Calculated properties

- SrAgCu2 (space group R-3m): GGA-PBEsol DOS within ~0.2 eV of EF 0.399 states/eV per atom, average vF 7.121 10⁵ m/s, Hill shear modulus 21.01 GPa, E_VRH 56.07 GPa, c11 123.8 GPa, c12 71.70 GPa
- Ge1 Mn2 Sn1 Sr2 (space group Imma, orthorhombic): GGA-PBEsol (remark: not the ground state) total magnetic moment per atom 1.20 Bohr magnetons per atom
- Pb2GeSi7 (space group R3m), on the lattice of Sn2GeSi7: PBEsol+SOC DOS within ~0.2 eV of EF 0.126 states/eV per atom
- Be2CdZn3Te6 (space group P3m1), +3% shear strain between [1-100] and [11-20]: GGA-PBEsol strain energy 1.990 meV per atom, stress in shear 0.789 GPa
- Nb2 Ta3 (space group R-3m, rhombohedral): GGA-PBEsol V/N 17.6 Å3/atom
- Cs2Zn2AsP (space group C2/m): MACE-MPA-0 (machine-learned potential) Hill shear modulus 21.09 GPa, E_VRH 51.44 GPa, highest Gamma-point phonon wavenumber of the calculated cell 275.9 cm⁻¹, ΔE_mix vs. P63/mmc CsZnP and P63/mmc CsZnAs 1.643 meV per atom, Poisson's ratio from the Hill-averaged bulk and shear moduli 0.220, polycrystalline longitudinal sound velocity 3.606 km s⁻¹
- As1 Ga2 In1 P2 (space group I-4m2, tetragonal), under an applied pressure of 1 GPa: SCAN calculated minimum direct energy gap 1.099 eV
- Br3 Cl2 In2 Tl3 (space group Cm, monoclinic), -1.2% (001) biaxial strain: LDA V/N 31.7 Å3/atom
- Ru1 Sn1 (space group P213, cubic): r²SCAN (remark: doubtful: the gap is so narrow that the bands may be crossed or inverted) calculated energy band gap 0.09 eV
- orthorhombic SrCuO2, -3% biaxial strain in (010), no Poisson relaxation: HSE (remark: doubtful: a missing or small moment may come from starting with too little spin, or none) calculated energy band gap 0.00 eV; vs expt.: SrCuO2 (Cmcm): optical gap 1.42 eV (roughly, for light polarised along the Cu–O chains, at 300 K, by optical absorption and photoreflectance, on a single crystal)
- Sc3S2 (space group R-3m): GGA-PBEsol electrical resistivity at 300 K 89.8 μΩ·cm
- 8H-silicon carbide (space group P63mc, hexagonal), +3% strain along the [1-100] axis, no transverse cell relaxation: r²SCAN (remark: without LO-TO splitting) top zone-centre optical mode 947 cm⁻¹; vs expt.: unstrained SiC (3C (zinc blende), F-43m): highest zone-centre phonon 797.5 cm⁻¹ (292 K, FTIR reflectance)